When the ordered In0.4Ga0.2Al0.4As(010) surface (Cm, #8) (d_slab = 4.1 Å) is calculated with HSE06@PBE, the VBM depth below vacuum is 5.71 eV.
We ran DFT (PBE) on a V_{Ru}^0 center in BaP2Ru2 (I4/mmm, #139) (vs. pure elements, 25 atoms/cell) (remark: doubtful: it includes the strain energy of another functional's geometry) and found that its E_f is 1.86 eV.
When ordered LiZnAs0.25P0.75 (P-43m, #215) is calculated with MACE-MPA-0 (machine-learned potential), the volume is 16.3 Å^3/atom.
Experiment gives bulk NbO4Y (monoclinic fergusonite, C2/c) a band gap of 4.56 eV (powder, 300 K, diffuse reflectance). When the fergusonite NbO4Y(010) surface (C2/c, #15) (d_slab = 10.9 Å) is calculated with HSE06@PBE, the computed minimum vertical band gap is 5.489 eV.
When Pt2S2SbSe5Sn2 (P3m1, #156) (middle one of the dopant pairs) is calculated with PBE+D3(BJ), the lattice constant a is 7.692 Å, the lattice parameter c is 10.21 Å and the minimum distance between the two antimony atoms is 4.804 Å.
We ran DFT-LDA on NiPtSi2 (Pmc21, #26) and found that its electronic DOS g(E_F) is 0.242 states/eV per atom.
We ran optB88-vdW on the chalcopyrite As2SnZn(110) surface (d_slab = 6.2 Å) and found that its VBM depth below vacuum is 4.93 eV.
We ran PET-OMAD-S (machine-learned potential) on BaCuP (P63/mmc, #194) and found that its ΔE_f is -0.76 eV per atom.